SSeW [#187], under biaxial strain of -0.5% in the (0001) plane by GFN1-xTB (tight binding) (remark: doubtful: it relaxed to a cell whose proportions differ from the given one's by over 8%) -> calculated bandgap 1.33 eV; vs experiment: SSeW (P3m1): optical gap 1.89 eV (film, 1 layer, 4 K, reflectance contrast and photoluminescence)
Co2Ni2Pt3 [#107] by r2SCAN meta-GGA -> lattice constant a 2.669 angstrom, c 25.30 angstrom, calculated density 15.13 g/cm3, mean nearest-neighbor separation 2.557 angstrom, smallest first-neighbour distance of cobalt 2.472 angstrom, distance from Co to its farthest first-shell neighbor 2.669 angstrom